Simulation summary

## rhombohedral PtTe (R-3m), -3.6% (10-10) biaxial strain
rev-vdW-DF2 results
density of states within about 0.2 eV of the Fermi level: 0.493 states/eV per atom
mean Fermi velocity: 7.929 10⁵ m/s
energy relative to the unstrained cell: 17.38 meV/atom
mean in-plane stress, positive in tension: -3.384 GPa

## orthorhombic HfN3NbTi (Imm2)
r2SCAN results
density of states within about 0.2 eV of the Fermi level: 0.348 states/eV per atom

## monoclinic CoGeNiSi (P21/m), -4.5% (001) biaxial strain
PBE results
remark: doubtful: the average over energy may be far from the value at the Fermi level itself, and can even change the other way
density of states within about 0.2 eV of the Fermi level: 0.384 states/eV per atom

## monoclinic ordered NiSi0.25Ge0.75 (Pm), (100) plane strained biaxially by -2.4%, remaining dimensions unchanged
SCAN results
density of states within about 0.2 eV of the Fermi level: 0.242 states/eV per atom

## trigonal B2GaSb3 (P3m1)
PBE results
density of states within about 0.2 eV of the Fermi level: 0.105 states/eV per atom

## GePbCSn (R3m)
rev-vdW-DF2 results
density of states within about 0.2 eV of the Fermi level: 0.211 states/eV per atom
mean Fermi velocity: 4.954 10⁵ m/s

## monoclinic ordered Ge0.2Si0.8C (Cm), (100) plane strained biaxially by +4.5%, remaining dimensions unchanged
PBEsol results
density of states within about 0.2 eV of the Fermi level: 0.124 states/eV per atom
energy relative to the unstrained cell: 46.56 meV/atom
mean in-plane stress, positive in tension: 13.80 GPa

## hexagonal close-packed Tc, uniaxially strained by -1.2% along [1-100]
PBEsol results
density of states within about 0.2 eV of the Fermi level: 0.967 states/eV per atom
mean Fermi velocity: 5.232 10⁵ m/s
energy relative to the unstrained cell: 2.249 meV/atom
uniaxial stress, positive in tension: -4.369 GPa

## HfSi2 (Fddd)
LDA results
density of states within about 0.2 eV of the Fermi level: 0.298 states/eV per atom

## TaTi3Si2Ge2 (Pmmm), +4.5% uniaxial strain along [010], other dimensions held
optB88-vdW results
density of states within about 0.2 eV of the Fermi level: 0.601 states/eV per atom

## orthorhombic As2Cu (Pnnm)
PBEsol results
density of states within about 0.2 eV of the Fermi level: 0.431 states/eV per atom

## L10 CoPt
r2SCAN results
density of states within about 0.2 eV of the Fermi level: 0.737 states/eV per atom
mean Fermi velocity: 4.694 10⁵ m/s
spin polarisation near the Fermi level: -59.49 %
largest spin moment on one atom: 2.146 μB
experimental value: ordered moment 1.7 μB (for Co, on a powder)

## tetragonal Ba2F3Hf2N3 (P4mm)
LDA results
density of states within about 0.2 eV of the Fermi level: 0.120 states/eV per atom

## trigonal MoNbS2Se2 (P3m1), -0.8% (0001) biaxial strain
GFN1-xTB (tight binding) results
density of states within about 0.2 eV of the Fermi level: 0.766 states/eV per atom
energy relative to the unstrained cell: 0.951 meV/atom
mean in-plane stress, positive in tension: -1.201 GPa

## cubic GdRu2 (Fd-3m)
WC results
density of states within about 0.2 eV of the Fermi level: 1.013 states/eV per atom
spin polarisation near the Fermi level: 24.19 %
largest spin moment on one atom: 6.974 μB

## orthorhombic AlAsIrPt (Pmn21)
PBE results
density of states within about 0.2 eV of the Fermi level: 0.249 states/eV per atom

## monoclinic Al3Au2Co2In3 (Pm), +2.4% (001) biaxial strain
r2SCAN results
density of states within about 0.2 eV of the Fermi level: 0.307 states/eV per atom

## Ni4AgZn5 (P4/mmm), +0.75% uniaxial strain along [110]
PBE results
density of states within about 0.2 eV of the Fermi level: 0.355 states/eV per atom
energy relative to the unstrained cell: 0.205 meV/atom
uniaxial stress, positive in tension: 0.699 GPa

## tetragonal CuFPSn (P4/mmm)
PBEsol results
density of states within about 0.2 eV of the Fermi level: 0.134 states/eV per atom
shear modulus (Hill average): 37.81 GPa
Young's modulus (Hill average): 98.10 GPa
elastic constant C11: 107.0 GPa
elastic constant C12: 50.00 GPa
elastic constant C13: 38.47 GPa

## monoclinic TiW (P21/m)
PBEsol results
density of states within about 0.2 eV of the Fermi level: 1.189 states/eV per atom
mean Fermi velocity: 3.356 10⁵ m/s
Drude plasma energy (mean over directions): 5.450 eV
resistivity times mean free path, ρλ (mean over directions): 7.206 10⁻¹⁶ Ω m²

## hexagonal Fe4Sb2Zr3 (P-62m), uniaxially strained by +4.5% along [11-20]
PBEsol results
remark: doubtful: the average over energy may be far from the value at the Fermi level itself, and can even change the other way
density of states within about 0.2 eV of the Fermi level: 0.814 states/eV per atom

## orthorhombic CoGe2Ni (Pmm2)
r2SCAN results
density of states within about 0.2 eV of the Fermi level: 0.325 states/eV per atom
mean Fermi velocity: 4.060 10⁵ m/s
spin polarisation near the Fermi level: -42.16 %
largest spin moment on one atom: 0.801 μB

## trigonal Ga2Ge2Te5 (P-3m1)
revTPSS results
remark: doubtful: the k-mesh, or the interpolation on it, may be too coarse
density of states within about 0.2 eV of the Fermi level: 0.334 states/eV per atom

## Li2PbNP (P4/mmm)
r2SCAN+D3(BJ) results
density of states within about 0.2 eV of the Fermi level: 0.482 states/eV per atom

## L10 PdZn (P4/mmm)
rSCAN results
density of states within about 0.2 eV of the Fermi level: 0.209 states/eV per atom
mean Fermi velocity: 11.81 10⁵ m/s

## tetragonal CuGa (P4/mmm)
PBE results
density of states within about 0.2 eV of the Fermi level: 0.330 states/eV per atom

## trigonal BiGaInN (P3m1)
rev-vdW-DF2 results
density of states within about 0.2 eV of the Fermi level: 0.202 states/eV per atom
mean Fermi velocity: 9.490 10⁵ m/s

## fcc Rh
PBE results
density of states within about 0.2 eV of the Fermi level: 1.404 states/eV per atom
mean Fermi velocity: 5.784 10⁵ m/s

## tetragonal CrN2Zr (P4/mmm), (001) plane strained biaxially by +2.25%, remaining dimensions unchanged
PBE results
density of states within about 0.2 eV of the Fermi level: 0.397 states/eV per atom
mean Fermi velocity: 5.131 10⁵ m/s
spin polarisation near the Fermi level: 36.47 %
largest spin moment on one atom: 2.924 μB
energy relative to the unstrained cell: 17.10 meV/atom
mean in-plane stress, positive in tension: 10.54 GPa

## tetragonal AgAl4Pd (P4/mmm)
LDA results
density of states within about 0.2 eV of the Fermi level: 0.331 states/eV per atom

## body-centered cubic Au
PBEsol results
density of states within about 0.2 eV of the Fermi level: 0.281 states/eV per atom
mean Fermi velocity: 14.07 10⁵ m/s
elastic constant C11: 168.7 GPa
elastic constant C12: 178.7 GPa
elastic constant C44: 72.82 GPa

## hexagonal BiHf6Sb (P-6m2)
rSCAN results
density of states within about 0.2 eV of the Fermi level: 1.158 states/eV per atom